Task: estimate the r2SCAN+D4 result for a (11-20)-oriented wurtzite magnesium telluride surface in P6_3mc, No. 186 (13.8 Å thick film) (remark: doubtful: it includes the strain energy of another functional's geometry).
Answer: surface energy 0.42 J/m²

Task: estimate the PBEsol result for a neutral Ru vacancy in NbRu2Al in P4/mmm (32-atom cell).
Answer: density of states within about 0.4 eV of the Fermi level 0.358 states/eV per atom

Q: What does PBE give for the (100) surface of TiTaSiGe in Pmmn (5.4 Å film)?
A: The mean distance to the nearest neighbour is 2.560 Å, the distance between the film's outermost nuclei is 4.040 Å and the shortest distance between two atoms is 2.410 Å.

Task: estimate the PBEsol result for a sheet of Hf2TeSe3 in P-3m1 (1 layer).
Answer: work function 5.04 eV

Q: What does PBE give for a (100)-oriented tetragonal potassium silver telluride KAgTe surface in P4/nmm, No. 129 (14.2 Å thick film)?
A: The electron affinity is 2.62 eV.

Q: What does PBE0@PBE give for the (010) surface of BeZn2S2Se in Imm2 (5.6 Å film)?
A: The calculated smallest direct gap is 4.291 eV.

Task: estimate the optB88-vdW result for a (010)-oriented monoclinic titanium chromium nitride Ti3CrN4 surface in C2/m, No. 12 (5.9 Å thick film).
Answer: work function 3.58 eV

Q: What does PBE give for the (001) surface of C49 TiSi2 in Cmcm (8.8 Å film) (remark: doubtful: it includes the strain energy of another functional's geometry)?
A: The surface energy is 1.55 J/m².

Task: estimate the PET-OMAD-S (machine-learned potential) result for neutral antisite Nb on the Mo sublattice (site 1 of 2) in orthorhombic niobium tungsten molybdenum sulfide NbWMo2S8 in Pmm2, No. 25 (supercell size: 24 atoms, reference: pure elements) (remark: doubtful: it includes the strain energy of another functional's geometry).
Answer: formation energy -0.70 eV

Task: estimate the LDA result for cubic muriate of potash in Pm-3m, No. 221.
Answer: mean electronic relative permittivity 2.840, long-wavelength refractive index (mean over directions) 1.685 and birefringence (extraordinary less ordinary index) 0.000
Experiment gives KCl (Fm-3m) a refractive index of 1.47 (infrared). Experiment gives KCl (NaCl structure, Fm-3m) an electronic permittivity of 2.13 (square of refractive index).

Task: estimate the PBE result for a (110)-oriented orthorhombic titanium vanadium germanide TiVGe4 surface in F222, No. 22 (6.5 Å thick film).
Answer: density of states within about 0.2 eV of the Fermi level 0.653 states/eV per atom

Task: estimate the PBEsol result for a (100)-oriented orthorhombic manganese monophosphide surface in Pnma, No. 62 (5.2 Å thick film).
Answer: surface energy 2.84 J/m²

Task: estimate the PBE+D3(BJ) result for a sheet of monoclinic magnesium tin oxide MgSn3O4 in Cm, No. 8 (number of layers: 1).
Answer: calculated band gap 0.36 eV

Task: estimate the PBE0@PBE result for cubic ordered Mg0.25Zn0.75O in Pm-3m, No. 221.
Answer: calculated widest gap near the Fermi level 3.769 eV and calculated gap between filled and empty levels 3.769 eV
In the lab, Mg0.25Zn0.75O (alloy, wurtzite, P63mc) shows a band gap of 3.8 eV (film, 300 K, optical absorption).

Q: What does rev-vdW-DF2 give for a C-on-N substitution in hexagonal ordered Ta0.5Nb0.5N in P-6, No. 174 (sublattice concentration 1/18)?
A: The density of states within about 0.4 eV of the Fermi level is 0.100 states/eV per atom.

Task: estimate the GLLB-SC result for GeSi2 in I-4m2.
Answer: calculated band gap 0.95 eV